We ran PBEsol on UGa3 (space group Pm-3m) and found that its a-axis length is 4.198 Å. Experimentally, it has a = 4.26 Å (AuCu3-type cubic, quoted from earlier work).
We ran r2SCAN on SrAgSi (space group I-4m2) and found that its a-axis length is 4.452 Å and its unit-cell edge length c is 15.21 Å.
We ran r²SCAN+D3(BJ) on MoSSe (space group Pmma) and found that its a-axis length is 12.71 Å, its cell length b is 3.235 Å and its unit-cell edge length c is 5.597 Å.
When Sn incorporated on the Si sublattice (Sn_{Si}) in ordered Ge1.5Si1.5N4 (space group P-6) (1 in 6) is calculated with r2SCAN, the a-axis length is 7.927 Å, the unit-cell edge length c is 3.039 Å, the average distance from the dopant site to its 4 nearest neighbors is 1.984 Å and the ΔV/V (per-atom volumes) is 4.226 %.
We ran r2SCAN on ordered GaAs0.625Sb0.375 (space group Pmm2) and found that its a-axis length is 4.138 Å, its cell length b is 8.278 Å and its unit-cell edge length c is 11.65 Å.
We ran r2SCAN on Pb4S2SeTe (space group P4mm) and found that its a-axis length is 4.372 Å and its unit-cell edge length c is 12.51 Å.
We ran PBEsol on a slab model of the (100) surface of MnCo4Ni4 (about 11 Å thick (on the ordered crystal's own axes)) and found that its a-axis length is 3.476 Å, its cell length b is 7.407 Å, its average nearest-neighbor distance is 2.391 Å and its vertical distance between the top and bottom atoms is 9.720 Å.
We ran r2SCAN on RbTl2TaSe4 (space group I-42m) and found that its a-axis length is 7.956 Å, its unit-cell edge length c is 8.374 Å, its density is 6.210 g/cm3, its average nearest-neighbor distance is 2.743 Å and its Ta–neighbour distance averaged over the 4 closest atoms is 2.405 Å.
When a slab model of the (001) surface of Mg6Pt5Ag (about 14 Å thick ({101} on the underlying tetragonal axes)) is calculated with PBEsol, the a-axis length is 4.650 Å, the cell length b is 5.901 Å, the average nearest-neighbor distance is 2.693 Å and the vertical distance between the top and bottom atoms is 11.75 Å.
When CsMnCl3 (space group R3m) is calculated with PBEsol, the a-axis length is 7.182 Å and the unit-cell edge length c is 26.73 Å. Experiment gives it a = 7.29, c = 27.48 Å (diffraction).
We ran r2SCAN on Bi substituting for Sn in AgCu2SnSe4 (space group I-42m) (1 in 4) and found that its a-axis length is 5.804 Å, its unit-cell edge length c is 11.46 Å, its average distance from the dopant site to its 4 nearest neighbors is 2.714 Å and its ΔV/V (per-atom volumes) is 1.012 %.
We ran PBEsol on Ag substituting for K in KBaCoH6 (space group F-43m) (1 in 8) and found that its a-axis length is 7.701 Å and its ΔV/V (per-atom volumes) is -1.311 %.
We ran r2SCAN on Sr substituting for Ba in BaCu (space group R-3m) (1 in 14) and found that its a-axis length is 4.442 Å, its unit-cell edge length c is 24.92 Å, its average distance from the dopant site to its 6 nearest neighbors is 3.219 Å and its ΔV/V (per-atom volumes) is -0.973 %.
When BaPdCuGa2 (space group P4/nmm) is calculated with r2SCAN, the a-axis length is 4.368 Å, the unit-cell edge length c is 11.12 Å, the density is 6.995 g/cm3, the average nearest-neighbor distance is 2.701 Å and the minimum nearest-neighbour distance is 2.515 Å.
We ran HSE06+D3 on Br incorporated on the Cl sublattice (Br_{Cl}) (2-fold site) in ICl (space group Cm) (1 in 16) and found that its a-axis length is 8.995 Å, its cell length b is 7.584 Å, its unit-cell edge length c is 6.155 Å, its average distance from the dopant site to its 2 nearest neighbors is 2.773 Å and its ΔV/V (per-atom volumes) is 0.802 %.
When I substituting for Te in InGa3TeSe3 (space group P3m1) (1 in 4) is calculated with r²SCAN+D3(BJ), the a-axis length is 3.913 Å, the unit-cell edge length c is 16.51 Å, the average distance from the dopant site to its 3 nearest neighbors is 2.782 Å and the ΔV/V (per-atom volumes) is -0.171 %.
We ran r2SCAN on Ta incorporated on the Nb sublattice (Ta_{Nb}) (site 1 of 2) in NbC (space group P6_3/mmc) (1 in 24) and found that its a-axis length is 3.150 Å, its unit-cell edge length c is 15.68 Å, its average distance from the dopant site to its 6 nearest neighbors is 2.248 Å and its ΔV/V (per-atom volumes) is -0.050 %.
We ran r2SCAN on FrK3Cl4 (space group Cmmm) and found that its a-axis length is 9.302 Å, its cell length b is 13.09 Å and its unit-cell edge length c is 4.593 Å.
When half-Heusler TiIrAs (space group F-43m) is calculated with r2SCAN, the a-axis length is 5.901 Å.
When Ti incorporated on the vanadium sublattice (Ti_{V}) in V2WB6 (space group P6/mmm) (1 in 6) is calculated with r2SCAN, the a-axis length is 5.237 Å, the unit-cell edge length c is 3.106 Å, the average distance from the dopant site to its 12 nearest neighbors is 2.339 Å and the ΔV/V (per-atom volumes) is 0.825 %.
We ran rVV10 on Mn substituting for Se in trigonal Se (space group P3121) (5.56% Mn) and found that its a-axis length is 4.169 Å, its unit-cell edge length c is 5.054 Å, its average distance from the dopant site to its 2 nearest neighbors is 2.489 Å and its ΔV/V (per-atom volumes) is -4.835 %.
When W incorporated on the Mg sublattice (W_{Mg}) in MgGeP2 (space group I-42d) (12.5% W) is calculated with r2SCAN, the a-axis length is 5.682 Å, the unit-cell edge length c is 10.84 Å, the average distance from the dopant site to its 4 nearest neighbors is 2.339 Å and the ΔV/V (per-atom volumes) is -0.574 %.
When Mg2YAu (space group Cmcm) is calculated with r2SCAN, the a-axis length is 4.356 Å, the cell length b is 10.35 Å, the unit-cell edge length c is 8.076 Å, the density is 6.104 g/cm3, the average nearest-neighbor distance is 2.818 Å and the minimum nearest-neighbour distance is 2.754 Å.
We ran HSE06 on ordered BeZnS1.6Te0.4 (space group Cm) and found that its a-axis length is 26.84 Å, its cell length b is 3.726 Å and its unit-cell edge length c is 7.505 Å.
When Li incorporated on the Pd sublattice (Li_{Pd}) (site 1 of 5) in Pd7Ag5 (space group Pmm2) (1 in 21) is calculated with r2SCAN, the a-axis length is 2.806 Å, the cell length b is 8.402 Å, the unit-cell edge length c is 8.017 Å, the average distance from the dopant site to its 12 nearest neighbors is 2.810 Å and the ΔV/V (per-atom volumes) is -0.201 %.
When TiVPt6 (space group P4/mmm) is calculated with r2SCAN, the a-axis length is 3.916 Å, the unit-cell edge length c is 7.830 Å, the density is 17.56 g/cm3, the average nearest-neighbor distance is 2.764 Å and the V–neighbour distance averaged over the 12 closest atoms is 2.772 Å.
When Pb incorporated on the Ti sublattice (Pb_{Ti}) in ScHf2Zr4Ti (space group P4/mmm) (1 in 4) is calculated with PBEsol, the a-axis length is 4.425 Å, the unit-cell edge length c is 8.838 Å, the average distance from the dopant site to its 12 nearest neighbors is 3.144 Å and the ΔV/V (per-atom volumes) is 1.197 %.
When Zr substituting for Ca in Ca2PtZn3Ga4 (space group P-4m2) (1 in 8) is calculated with r2SCAN, the a-axis length is 4.141 Å, the unit-cell edge length c is 10.73 Å, the average distance from the dopant site to its 16 nearest neighbors is 3.233 Å and the ΔV/V (per-atom volumes) is -2.014 %.
We ran PBEsol on a slab model of the (11-20) surface of Cs3K2AuAs2 (about 9 Å thick (on the ordered crystal's own axes)) and found that its a-axis length is 9.774 Å, its cell length b is 10.31 Å, its average nearest-neighbor distance is 3.025 Å and its vertical distance between the top and bottom atoms is 6.591 Å.
We ran r²SCAN+rVV10 on V substituting for W in WMoS2Se2 (space group Pmn21) (1 in 4) and found that its a-axis length is 3.245 Å, its cell length b is 12.76 Å, its unit-cell edge length c is 5.610 Å, its average distance from the dopant site to its 6 nearest neighbors is 2.419 Å and its ΔV/V (per-atom volumes) is -0.876 %.
When AgCl (space group P4_2/mnm) is calculated with PBEsol, the a-axis length is 7.057 Å, the unit-cell edge length c is 4.279 Å, the density is 4.467 g/cm3, the average nearest-neighbor distance is 2.506 Å and the minimum nearest-neighbour distance is 2.506 Å. Experimentally, AgCl (cerargyrite, NaCl type, Fm-3m) has a density of 5.5 g/cm³.
When Si incorporated on the Ga sublattice (Si_{Ga}) in GaO (space group Immm) (1 in 18) is calculated with r2SCAN, the a-axis length is 3.251 Å, the cell length b is 3.971 Å, the unit-cell edge length c is 8.239 Å, the average distance from the dopant site to its 4 nearest neighbors is 1.783 Å and the ΔV/V (per-atom volumes) is -0.614 %.